According to GFN1-xTB (tight binding), alpha-Si3N4 (P31c) has a direction-averaged hole mass mh (harmonic mean) of 2.412 mₑ. According to PET-OMAD-S (machine-learned potential), ordered PbS₀.₅Se₀.₅ (P3m1, #156) (remark: without LO-TO splitting) has a highest Γ-point phonon frequency of 160 cm^-1. In experiments on W0.5Mo0.5Se2 (alloy, P63/mmc), the smallest direct gap is 1.6 eV (80 K, reflectance). At the GW (G₀W₀@PBE) level, ordered W₀.₅Mo₀.₅Se₂ (P6̄m2, #187) (remark: doubtful: the result may have an error that comes from the set-up or the analysis) shows a calculated direct band gap of 1.333 eV. In the lab, Pt (Fm-3m) shows a shear modulus of 61 GPa (fcc), a Young's modulus of 168 GPa (isotropic) and a C44 of 77 GPa (extrapolated to 0 K). At the DFT (PBEsol) level, Pt shows a N(EF) of 1.936 states/eV per atom, a Fermi velocity averaged over the Fermi surface of 4.182 10⁵ m/s, a Hill shear modulus of 68.70 GPa, an E_Hill of 191.2 GPa and a C44 of 81.07 GPa. According to DFT (PBEsol), a sheet of VOBrI (on the lattice of NbOBrI) has a magnetic moment of 0.25 Bohr magnetons per atom. At the DFT (PBEsol) level, Cd₂LaTaN₄ (I4̄m2, #119) (external pressure of 12 GPa) shows a volume change of -6.811 %. According to GW (G₀W₀@PBE), ordered Ge₀.₂₅Sn₀.₇₅O₂ (P2/m, #10) has a calculated energy band gap of 2.52 eV. At the GFN1-xTB (tight binding) level, ordered W₀.₅Mo₀.₅SSe (P3m1, #156) shows a direction-averaged hole mass mh (harmonic mean) of 0.697 mₑ. When CuInSe2 (I-42d) is measured, the formation enthalpy is -200 kJ/mol, or -0.52 eV/atom. At the SevenNet-0 (machine-learned potential) level, CuInSe₂ (P6₃/mmc, #194) shows a formation energy of -0.26 eV atom⁻¹. When Nb2O5 (C2/c) is measured, the volume is 11.91 Å³/atom (diffraction). According to optB88-vdW, Nb₂O₅ (Pmmn, #59) has a mean atomic volume of 14.4 Å³/atom. At the GFN1-xTB (tight binding) level, ordered Ge₀.₁₂₅Si₀.₈₇₅C (P3m1, #156) (-0.75% [0001] uniaxial strain) shows an average electron effective mass of 0.60 mₑ. At the DFT (PBE) level, Sr₂TiRuO₆ (P4/mbm, #127) (ε_biax = +2% in the (001) plane) shows a near-Fermi-level density of states (DOS, window half-width ≈ 0.4 eV) of 0.268 states/eV per atom, an electron spin polarization in an energy window around EF of -41.74 %, a largest atomic spin magnetic moment of 1.374 μB, an E_strain of 8.477 meV per atom and a direction-averaged in-plane stress σip (positive for tension) of 5.647 GPa. At the DFT (PBE) level, CoNiCuIn (F4̄3m, #216) (remark: doubtful) shows a near-Fermi-level density of states (DOS, window half-width ≈ 0.2 eV) of 1.111 states/eV per atom. Measurements on unstrained LaSe (Fm-3m) find a bulk modulus of 74 GPa (powder, synchrotron X-ray diffraction in a diamond anvil cell). According to CHGNet 0.3.0 (machine-learned potential), LaSe (Fm-3m) (on the lattice of LaS) has a K0 of 113 GPa. At the DFT (PBEsol) level, LiNbO3-type MgSiO₃ shows a softest optical mode frequency at q = 0 (negative if unstable) of 268.4 cm^-1. At the TPSS level, NbMo (Cmmm, #65) ([010]–[100] shear strain: +2.25%) shows a near-Fermi-level density of states (DOS, window half-width ≈ 0.2 eV) of 0.639 states/eV per atom and a Fermi velocity averaged over the Fermi surface of 7.437 10⁵ m/s. According to PET-MAD-S 1.6 (machine-learned potential), MoTaAs3 (C2/m) (-0.5% uniaxial strain along [100]) has an E_strain of 0.171 meV per atom and an applied uniaxial stress (σ > 0 for tension) of -0.587 GPa. At the DFT (PBE) level, Ba₂TiSnO₆ (P4/mmm, #123) (ε_biax = -3% in the (110) plane) shows a strain along the (110) plane normal of 1.841 %. According to DFT (PBE), CuAl3 (Pm-3m) has a near-Fermi-level density of states (DOS, window half-width ≈ 0.2 eV) of 0.360 states/eV per atom, a Fermi velocity averaged over the Fermi surface of 12.24 10⁵ m/s, a Drude plasma energy ħω_p averaged over directions of 10.53 eV and a direction-averaged resistivity scaling figure of merit (ρ0λ) of 6.109 10⁻¹⁶ Ω m². At the SevenNet-0 (machine-learned potential) level, delafossite CuRhO₂ (ε_biax = +1.5% in the (0001) plane) shows a softest optical mode frequency at q = 0 (negative if unstable) of 96.49 cm^-1. At the DFT (PBE) level, RuCo₃Ge₂Si₂ (Cm, #8) (ε_biax = -1% in the (001) plane) shows a near-Fermi-level density of states (DOS, window half-width ≈ 0.2 eV) of 0.606 states/eV per atom, an E_strain of 2.150 meV per atom and a direction-averaged in-plane stress σip (positive for tension) of -2.910 GPa. Measurements on Ni (phase not stated) find a bulk modulus of 190 GPa (single crystal, 298 K, cubic, derived from single-crystal elastic constants). At the r2SCAN meta-GGA level, Ni (Fd3̄m, #227) (remark: doubtful) shows a K0 of 188 GPa. According to revPBE, SnWS₂Se₂ (P3m1, #156) has a near-Fermi-level density of states (DOS, window half-width ≈ 0.2 eV) of 0.244 states/eV per atom. According to PBE+D3(BJ), MgSnO₂ (P2₁/m, #11) has a mean atomic volume of 15.7 Å³/atom. At the rVV10 level, In2Al4N3Sb3 (P3m1) (at 2 GPa) shows a near-Fermi-level density of states (DOS, window half-width ≈ 0.4 eV) of 0.290 states/eV per atom. In the lab, unstrained Co (A1, Fm-3m) shows a band gap of 0 eV (metallic, no gap). At the PW91 level, Co (Fm3̄m, #225) ((001) biaxial strain, ε∥ = +2.4%, ε⊥ = 0) shows a calculated energy band gap of 0.00 eV. At the MACE-MPA-0 (machine-learned potential) level, Pd3Rh3SbBi5 (Cm) (+2.4% uniaxial strain along [010]) shows a mean atomic volume of 22.1 Å³/atom. At the DFT (PBEsol) level, cubic CaRuO3 (Pm-3m) (remark: doubtful) shows a largest atomic spin magnetic moment of 1.058 μB. At the SevenNet-0 (machine-learned potential) level, MgCu₃O₄ (P3m1, #156) shows a K0 of 116 GPa. At the DFT (PBE) level, Mn₃CoGe₄ (R3, #146) (external pressure of 4 GPa) shows a near-Fermi-level density of states (DOS, window half-width ≈ 0.2 eV) of 0.598 states/eV per atom, an electron spin polarization in an energy window around EF of -53.55 % and a largest atomic spin magnetic moment of 2.064 μB. According to rev-vdW-DF2, ordered GeS₀.₂₅Se₀.₅Te₀.₂₅ (Pm, #6) (ε_biax = +2% in the (001) plane) has a unit-cell edge length a of 4.552 angstrom, a unit cell dimension b of 3.998 angstrom, a c-axis lattice parameter of 10.98 angstrom, a theoretical density of 5.052 g/cm³, an average nearest-neighbor distance of 2.559 angstrom and a shortest bond length from Ge to its first coordination sphere of 2.406 angstrom. At the EAM (force field) level, L12 TiPt3 (Pm-3m) shows a Hill shear modulus of 47.56 GPa, an E_Hill of 133.1 GPa, a C11 of 261.2 GPa, a C12 of 199.1 GPa, a C44 of 63.32 GPa and a Poisson's ratio (Voigt–Reuss–Hill average) of 0.399.